SnHfS4 (space group Pc, No. 7) by GW (G0W0 from PBE) -> computed energy gap 0.8 eV
Zn2MgO3 (space group P63mc, No. 186), at p = 3 GPa by HSE06@PBE -> computed energy gap 3.3 eV [measured: Zn2MgO3 (alloy, P63mc): band gap = 3.99 eV (film, optical transmission)]
V2Zn3O8 (space group Cmce, No. 64) by mBJ -> computed energy gap 3.4 eV [measured: band gap = 2.96 eV (powder, UV-vis absorption edge with integrating sphere)]
LaFeAl2O6 (space group I-42m) by SCAN (remark: not the ground state) -> computed energy gap 0.9 eV
KNbO3 (space group Amm2) by DFT-HSE06 -> computed energy gap 3.3 eV
SnO2 (space group P42/nmc) by mBJ -> computed energy gap 2.9 eV [measured: SnO2 (phase not stated): band gap = 3.6 eV (bulk, approximate)]
GeHfCSn (space group R3m), at 1 GPa by DFT-PBEsol -> computed energy gap 0.0 eV
K3Cl2Br (space group P-3m1, No. 164), (0001) plane strained biaxially by -2% by PBE0 -> computed energy gap 6.6 eV
ZrSnSe4 (space group I-4) by DFT-PBE -> computed energy gap 0.9 eV
AlGa3P3As (space group Cm, No. 8), +1.5% uniaxial strain parallel to [010] by GW (G0W0 from PBE) -> computed energy gap 2.0 eV
GeSi2N4 (space group Pm, No. 6), (001) plane strained biaxially by +2% by HSE06@PBE -> computed energy gap 4.6 eV
InLiSeTe (space group I212121, No. 24) by HSE06@PBE -> computed energy gap 2.1 eV
TaWTiN3 (space group P-62m) by DFT-r2SCAN -> computed energy gap 0.0 eV
Al2GaN3 (space group Cmc21, No. 36), +4.5% shear deformation between [010] and [100] by PBE0@PBE -> computed energy gap 5.4 eV [measured: Al2GaN3 (alloy, P63mc): band gap = 4.87 eV (film, optical transmittance and reflectance)]
Zn2Cd2Se2TeS (space group P3m1, No. 156) by DFT-PBEsol -> computed energy gap 0.0 eV
Nb4CN3 (space group Pmn21, No. 31) by DFT-PBE -> computed energy gap 0.0 eV
Ge3N4 (space group I-43d, No. 220), (110) plane strained biaxially by -2.25% by HSE06@PBE -> computed energy gap 3.2 eV
GaAlSc2N4 (space group P3m1, No. 156), -1.2% uniaxial strain parallel to [1-100] by DFT-PBEsol -> computed energy gap 2.3 eV
Pb2GeSn (space group R3m, No. 160) by DFT (LDA) -> computed energy gap 0.0 eV
Ga2TeSe (space group R3m) by HSEsol -> computed energy gap 0.9 eV [measured: GaTe0.5Se0.5 (alloy, monoclinic, C2/m): band gap = 1.8 eV (nanostructure, photoluminescence)]
NbTaY2O8 (space group C2, No. 5), (001) plane strained biaxially by +2% by mBJ -> computed energy gap 4.4 eV
Hf3ZrO8 (space group P-4m2), -1.5% biaxial strain in the (100) plane by HSE06@PBE -> computed energy gap 6.3 eV
AlScN2 (space group I41/amd, No. 141) by HSEsol -> computed energy gap 2.1 eV
GaRu3 (space group P63/mmc, No. 194) by DFT (LDA) -> computed energy gap 0.0 eV